Within rigid-ion Morse (force field), CaO (uniaxial strain ∥ [110]: +1.5%) (remark: without LO-TO splitting) is found to have a highest optical phonon frequency at Γ of 396 cm-1. As measured, unstrained CaO (Fm-3m) has a highest zone-centre phonon of 295 cm⁻¹ (infrared dielectric response). ordered Mg0.5Zn0.5O (Pmmn, no. 59) was studied in PBEsol (remark: without LO-TO splitting), where its highest optical phonon frequency at Γ equals 527 cm-1. Pt4NbV3 (I4/mmm) (on the lattice of Co4NbV3) was studied in r2SCAN (remark: without LO-TO splitting), where its highest optical phonon frequency at Γ equals 378 cm-1. Ta4CuAl3 (P3m1, no. 156) was studied in SevenNet-l3i5 (machine-learned potential) (remark: without LO-TO splitting), where its highest optical phonon frequency at Γ equals 371 cm-1.